{"formula": "orthorhombic Cs2NiPo2(010)", "sg": "#71", "case": "slab thickness = 8.4 Å", "xc": "vdW-DF-C09", "remark": "doubtful: it includes the strain energy of another functional's geometry", "surface energy γ [J m⁻²]": 0.43}
{"formula": "tetragonal Al2Lu5NSc", "sg": "#107", "xc": "PET-OMAD-S (machine-learned potential)", "K_0 [GPa]": 73}
{"formula": "tetragonal As4BeMgSn2(100)", "sg": "#82", "case": "slab thickness = 8.7 Å", "xc": "r2SCAN+D3(BJ)", "electron affinity (EA) [eV]": 3.89}
{"formula": "trigonal As2CuLuZn(11-20)", "sg": "#156", "case": "slab thickness = 4.0 Å", "xc": "SevenNet-0 (machine-learned potential)", "surface energy γ [J m⁻²]": 0.70}
{"formula": "tetragonal Ca2LaNi(110)", "sg": "#99", "case": "slab thickness = 5.0 Å", "xc": "DFT-HSE06", "DOS within ~0.2 eV of E_F [states/eV per atom]": 0.720}
{"formula": "orthorhombic AlAs2Ga2P", "sg": "#22", "xc": "DFT-PBEsol", "E_f [eV/atom]": -0.04}
{"formula": "orthorhombic NbPTa2(010)", "sg": "#63", "case": "slab thickness = 9.6 Å", "xc": "r2SCAN+SOC", "remark": "doubtful: it includes the strain energy of another functional's geometry", "surface energy γ [J m⁻²]": 2.71}
{"formula": "tetragonal AgGaV", "sg": "#129", "case": "Ta atom occupying a vanadium lattice site (Ta_{V}), site fraction 1/8", "xc": "PET-OMat-S (machine-learned potential)", "energy of substitution [eV]": 0.47}
{"formula": "cubic CaLaPt4", "sg": "#216", "case": "neutral Ca vacancy (VCa), calculated in a cell of 24 atoms", "xc": "DFT-r2SCAN", "average displacement of first-nearest-neighbor atoms away from the defect site [Å]": -0.039, "maximum displacement of a host atom from its unrelaxed position [Å]": 0.352}
{"formula": "orthorhombic AlSZr3", "sg": "#63", "case": "neutral native Al interstitial (Al_{i}), 30-site supercell, all Δμ = 0 relative to the elemental phases", "xc": "DFT (LDA)", "remark": "doubtful: it includes the strain energy of another functional's geometry", "formation energy E_f [eV]": 1.41}
{"formula": "orthorhombic Al4AuPdY2", "sg": "#38", "case": "neutral Y vacancy (VY) (next to 10 Al, 2 Au, 3 Pd and 2 Y), 32-site supercell, all Δμ = 0 relative to the elemental phases", "xc": "TPSS", "remark": "doubtful: it includes the strain energy of another functional's geometry", "formation energy E_f [eV]": 3.42}
{"formula": "hexagonal WC", "sg": "P-6m2", "case": "Pb substituting for W, 1 in 18", "xc": "DFT-PBEsol", "energy of substitution [eV]": 7.85}
{"formula": "orthorhombic Ag2Se3Sn", "sg": "#43", "case": "Na atom occupying an Ag lattice site (NaAg) (site 1 of 3), site fraction 1/8", "xc": "DFT (LDA)", "remark": "doubtful: it includes the strain energy of another functional's geometry", "energy of substitution [eV]": -1.58}
{"formula": "ilmenite O3SnZn", "case": "Cd atom occupying a Sn lattice site (CdSn), doped with 7.14% cadmium", "xc": "DFT-HSE06", "calculated largest spacing between adjacent energy levels near the Fermi level [eV]": 1.909, "calculated energy gap between occupied and unoccupied states [eV]": 1.309, "total magnetization of the cell [μB]": 2, "maximum spin magnetic moment on a single atom [μB]": 0.291, "experimental value": "undoped O3SnZn (R-3): band gap 3.7 eV (powder, optical absorption)"}
{"formula": "tetragonal FrInO2(110)", "sg": "#122", "case": "slab thickness = 11.2 Å", "xc": "r2SCAN+rVV10", "IP [eV]": 4.70}
{"formula": "hexagonal As2In2Mg(10-10)", "sg": "#194", "case": "slab thickness = 10.5 Å", "xc": "HSE12s", "remark": "doubtful", "DOS within ~0.2 eV of E_F [states/eV per atom]": 0.531}
{"formula": "tetragonal GaLa2Sb4", "sg": "#115", "case": "neutral Ga on the La site (GaLa), 28-site supercell, all Δμ = 0 relative to the elemental phases", "xc": "DFT-r2SCAN", "formation energy E_f [eV]": 3.81}
{"formula": "CuInS2", "sg": "Pna21", "case": "(010) surface, 7.7 Å film", "xc": "DFT-HSE06", "calculated energy gap [eV]": 1.94, "experimental value": "bulk CuInS2 (tetragonal, I-42d): band gap 1.5 eV (direct)"}
{"formula": "cubic ordered Hf0.5Zr0.5Ni2", "sg": "#216", "case": "neutral Ni on the Zr site (NiZr), calculated in a cell of 24 atoms", "xc": "DFT-PBEsol", "DOS within ~0.4 eV of E_F [states/eV per atom]": 0.835}
{"formula": "InSn3Se4", "sg": "P4/mmm", "case": "(110) surface, 8.9 Å film", "xc": "DFT-HSE06", "remark": "doubtful: it includes the strain energy of another functional's geometry", "surface energy γ [J m⁻²]": 0.21}
{"formula": "monoclinic BiS2Sc4", "sg": "#11", "case": "Sn atom occupying a Bi lattice site (SnBi), site fraction 1/4", "xc": "PET-MAD-S 1.6 (machine-learned potential)", "energy of substitution [eV]": 0.04}
{"formula": "orthorhombic CoGe2Zr3(001)", "sg": "#62", "case": "slab thickness = 15.6 Å", "xc": "DFT (LDA)", "remark": "doubtful: it includes the strain energy of another functional's geometry", "surface energy γ [J m⁻²]": 1.96}
{"formula": "trigonal Ga4In2PSb5", "sg": "#156", "case": "neutral Sb vacancy (VSb) (site 5 of 5), calculated in a cell of 48 atoms", "xc": "DFT-PBEsol", "calculated energy gap between occupied and unoccupied states [eV]": 0.000}
{"formula": "tetragonal Ga2Pd9Ta", "sg": "#123", "case": "neutral Pd on the Ta site (PdTa), 48-site supercell, all Δμ = 0 relative to the elemental phases", "xc": "PET-OMAD-S (machine-learned potential)", "formation energy E_f [eV]": 2.48}
{"formula": "orthorhombic Al4RuTaTi2", "sg": "#25", "case": "neutral Al vacancy (VAl) (site 2 of 4), calculated in a cell of 32 atoms", "xc": "DFT-r2SCAN", "DOS within ~0.4 eV of E_F [states/eV per atom]": 0.701}
{"formula": "Nb5Ni4P4", "sg": "P-1", "case": "Sb substituting for P, 1 in 8", "xc": "DFT-r2SCAN", "DOS within ~0.4 eV of E_F [states/eV per atom]": 0.476}
{"formula": "hexagonal In5Sr", "sg": "#191", "xc": "r2SCAN+rVV10", "E_f [eV/atom]": -0.31}
{"formula": "rhombohedral CaHgI2(11-20)", "sg": "#166", "case": "slab thickness = 15.4 Å", "xc": "DFT (LDA)", "calculated energy gap [eV]": 3.28}
{"formula": "tetragonal Au5Ti3(110)", "sg": "#123", "case": "slab thickness = 7.2 Å", "xc": "DFT-r2SCAN", "work function φ [eV]": 4.55}
{"formula": "MgFeF4", "sg": "C2/c", "case": "(001) surface, 7.1 Å film", "xc": "r2SCAN+rVV10", "electron affinity (EA) [eV]": 3.86}
{"formula": "rhombohedral Al4PtRu3", "sg": "#166", "case": "neutral Al on the Ru site (AlRu) (14-fold site), calculated in a cell of 32 atoms", "xc": "PBEsol+DMFT", "largest long-lived d-shell local moment in the paramagnetic state [μB]": 0.049, "largest equal-time local magnetic moment of any d shell [μB]": 1.364}
{"formula": "trigonal CIn2NV4(10-10)", "sg": "#164", "case": "slab thickness = 5.2 Å", "xc": "PBEsol+DMFT", "largest long-lived d-shell local moment in the paramagnetic state [μB]": 1.233, "largest equal-time local magnetic moment of any d shell [μB]": 2.228, "quasi-particle mass in units of the bare band mass": 1.820}